## orthorhombic SrAsBr (Pnma)
GGA-PBE results
atomic volume: 28 Å³/atom

## cubic IrB₂ (iridium diboride) (Fm3̄m)
r²SCAN results
density: 11.16 g/cm^3
energy relative to competing phases: 648 meV/atom
crystal binding energy relative to isolated atoms: 6.03 eV per atom
D(E_F): 0.37 per eV per atom

## rhombohedral CsTlO₂ (R3̄m)
r²SCAN+rVV10 results
density: 8.52 g/cm^3
energy relative to competing phases: 5 meV/atom
crystal binding energy relative to isolated atoms: 3.35 eV per atom

## monoclinic MgMnGa (P2₁/m)
r²SCAN results
site magnetic moment (max.): 3.75 μ_B
volume magnetization μ_0M: 0.00 T
Fermi-level spin polarization magnitude: 0.0 %
energy advantage of parallel spin alignment over the best alternative arrangement: -85 meV per magnetic atom

## LaMnSi (P4/nmm)
r²SCAN results
site magnetic moment (max.): 3.64 μ_B
energy advantage of parallel spin alignment over the best alternative arrangement: -146 meV per magnetic atom
expt.: ordered moment 3.27 μB (powder, for Mn, 1.4 K, neutron diffraction)

## Th3Ir2AgGa3 (P-62m)
r²SCAN results
atomic volume: 21 Å³/atom

## monoclinic NaTaS₃ (C2/m)
r²SCAN results
magnetic moment per atom: 0.0 Bohr magnetons per atom

## triclinic KMgZr₂F₁₁ (P1)
r²SCAN results
magnetic moment per atom: 0.0 Bohr magnetons per atom

## monoclinic Tb₃ScS₆ (C2)
r²SCAN results
atomic volume: 25 Å³/atom

## orthorhombic Li₂MnSiO₄ (dilithium manganese silicate) (Pmn2₁)
GGA-PBE results
computed band gap: 2.5 eV

## orthorhombic Cs₃Au₂I (Cmmm)
r²SCAN+rVV10 results
formation energy per atom: -0.8 eV per atom

## monoclinic PbF₂ (plumbous fluoride) (P2₁/m)
HSE results
magnetic moment per atom: 0.0 Bohr magnetons per atom